Simulation summary

Formula & Space group & Method & V/N [Å³ per atom] & expt. \\
\hline
cubic Cr & Im-3m & PET-MAD-S 1.6 (machine-learned potential) & 11.4 & volume = 11.99 Å³/atom (diffraction) \\
orthorhombic Cd$_2$Zn$_2$S$_3$Te & Pmm2 & PBE & 25.2 & - \\